Computed values

Formula & Symmetry & measured & Theory & Remark & Result \\
\hline
SrZrN$_{2}$ & P4/nmm, tetragonal & - & r2SCAN+rVV10 & - & formation energy -1.62 eV per atom \\
Rb$_{12}$Zr$_{6}$AsF$_{33}$ & P1, triclinic & - & DFT (r2SCAN) & - & volume 18.5 Å³ per atom \\
K$_{2}$UZrO$_{6}$ & Fm$\bar{3}$m, cubic & - & DFT-LDA & - & density 5.89 g/cm³ \\
Bi$_{3}$O$_{2}$S$_{3}$ & I4/mmm, tetragonal & - & r2SCAN+rVV10 & - & magnetic moment 0.00 μB per atom \\
Tl$_{2}$CdSe$_{2}$ & I$\bar{4}$2d, tetragonal & - & r2SCAN+rVV10 & - & lowest optical vibration at Γ 23 cm⁻¹; top vibration frequency 186 cm⁻¹ \\
ZnSnTa2O8 & P2 & - & hybrid DFT (HSE06) & - & calculated least direct gap 5.10 eV \\
aluminium diboride (AlB$_{2}$) & P6/mmm, hexagonal & highest zone-centre phonon 980 cm⁻¹ (hexagonal AlB2-type, Raman scattering) & r2SCAN, harmonic & - & lowest optical phonon at Γ (negative if imaginary) by r2SCAN 300 cm⁻¹; highest phonon at Γ without the LO shift by r2SCAN 993 cm⁻¹; lowest phonon among the waves that double the cell (negative if imaginary) by r2SCAN 172 cm⁻¹; most imaginary phonon (negative, or 0 if there is none) by r2SCAN 0 cm⁻¹; top of the phonon spectrum by r2SCAN 1017 cm⁻¹; mean phonon frequency by r2SCAN 508 cm⁻¹ \\
LaNiBN & P4/nmm, tetragonal & - & r2SCAN+rVV10 & - & magnetic moment 0.00 μB per atom \\
lead difluoride (PbF$_{2}$) & P$\bar{6}$2c, hexagonal & PbF2 (Fm-3m): highest zone-centre phonon 257 cm⁻¹ (300 K, Raman scattering) & DFT (r2SCAN) & - & highest vibration at Γ, without the longitudinal shift 349 cm⁻¹; strongest Raman line between 120 and 400 cm⁻¹ 208 cm⁻¹; scattering efficiency of the strongest Raman line between 120 and 400 cm⁻¹ 53.4 10⁻⁹ per cm and steradian; scattering efficiency of all the Raman lines between 120 and 400 cm⁻¹, longitudinal ones aside 178.6 10⁻⁹ per cm and steradian; share of the strongest Raman line between 120 and 400 cm⁻¹ in the spectrum's area 18 % \\
SrCa3Pt & Cmmm & - & DFT (r2SCAN) & - & density 3.79 g/cm³; energy above competing phases 30 meV/atom; cohesive energy 3.23 eV/atom; states at Fermi level 0.68 per eV per atom \\
NaSbP$_{2}$Se$_{6}$ & P2$_{1}$, monoclinic & - & DFT (r2SCAN) & - & electronic permittivity 6.93; lowest optical vibration at Γ 27 cm⁻¹; highest vibration at Γ, with the longitudinal shift 525 cm⁻¹ \\
CaMg$_{2}$Pt$_{2}$ & I4/mmm, tetragonal & - & phonons alone in PBEsol, at 300 K & - & mean free path of electrons at 300 K 17.2 nm \\
Th6Si5Te3 & R-3m & - & DFT (r2SCAN) & - & shear modulus 42 GPa; Young's modulus 107 GPa \\
La$_{2}$ZnO$_{4}$ & I4/mmm, tetragonal & - & hybrid DFT (HSE06) & - & calculated band gap 2.13 eV \\
V$_{3}$MoP$_{4}$ & P$\bar{6}$m2, hexagonal & - & DFT (r2SCAN) & - & phonon-limited resistivity at 300 K 22.4 μΩ cm \\
Zn2SeCl2 & C2 & - & r2SCAN+rVV10, averaged at 300 K & - & mean hole mass 0.90 mₑ \\
mercury(II) orthoborate (Hg$_{3}$(BO$_{3}$)$_{2}$) & R$\bar{3}$c, rhombohedral & - & DFT (PBEsol) & - & calculated least direct gap 2.79 eV \\
Tm$_{2}$Cd$_{4}$Zn$_{3}$ & C2/m, monoclinic & - & a learned potential, Reuss's bound at 300 K, on a structure that the potential relaxed and DFT didn't & - & Reuss bulk modulus at 300 K by a learned potential 65.8 GPa \\
Pb$_{2}$SnF$_{6}$ & P2$_{1}$/m, monoclinic & - & r2SCAN+rVV10 & without LO-TO splitting & highest zone-center phonon 401 cm⁻¹ \\
C15 LaRu$_{2}$ & - & - & r2SCAN+rVV10 & the magnetic order is undecided & largest atomic moment 0.17 μB; magnetisation 0.06 T; size of the spin polarisation at Fermi level 42 %; lead of parallel spins over the best other order 1.7 meV per magnetic atom \\
antimony selenide iodide (SbSeI) & Pnma, orthorhombic & - & a calculation of effective masses (r2SCAN on HSE06+D3's structure, without spin-orbit coupling) & - & mean hole mass 0.94 mₑ; density-of-states mass of the electrons 0.92 mₑ; electron mass in the lightest direction 0.20 mₑ; electron mass in the heaviest direction 0.83 mₑ; electrons' distance to the next band at their edge 0.19 eV; density-of-states mass of the holes 3.00 mₑ \\
NaNbS$_{3}$ & R3c, rhombohedral & - & DD-r2SCANH with spin-orbit coupling & - & excess of the least direct gap over the band gap by DD-r2SCANH 0.19 eV \\
K$_{3}$BC$_{2}$N$_{2}$ & I4/mmm, tetragonal & - & r2SCAN+rVV10 & - & formation energy -0.22 eV per atom \\
LiSr$_{2}$CuH$_{6}$ & Fm$\bar{3}$m, cubic & - & hybrid DFT (HSE06) & - & calculated least direct gap 1.56 eV \\
Lu2HfSe4 & Cmmm & - & r2SCAN+rVV10, for the best-conducting or the mean polarisation & above a zero of ε1 at 1.79 eV that is too damped to count & energy of the lowest plasmon for the best-conducting or the mean polarisation 19.47 eV \\
K$_{2}$ZrWO$_{6}$ & Fm$\bar{3}$m, cubic & - & DFT (r2SCAN) & - & density 5.70 g/cm³; energy above competing phases 18 meV/atom; cohesive energy 6.01 eV/atom \\
Na2Dy3O(BO3)3 & Cm & - & hybrid DFT (HSE06) & 4f levels left out & calculated least direct gap 5.21 eV \\
niobium(IV) selenide (NbSe$_{2}$) & C2/m, monoclinic & - & DFT (r2SCAN) & - & magnetic moment 0.00 μB per atom \\
lanthanum cobalt manganese oxide (La$_{2}$CoMnO$_{6}$) & C2/m, monoclinic & La2CoMnO6 (P21/c): saturation moment per atom 0.568 μB (powder, 5 K, vibrating-sample magnetometry at 5 T) & DFT (r2SCAN) & - & magnetic moment 0.60 μB per atom \\
NaCa$_{3}$Ag$_{2}$P$_{3}$ & Amm2, orthorhombic & - & DFT (r2SCAN) & - & electron effective mass 0.18 electron masses \\
RbAl$_{3}$P$_{6}$O$_{20}$ & C222$_{1}$, orthorhombic & - & DFT (r2SCAN) & - & formation energy -2.68 eV per atom \\
RbAsSe$_{2}$ & Pbcm, orthorhombic & - & r2SCAN+rVV10 & - & formation energy -0.70 eV per atom \\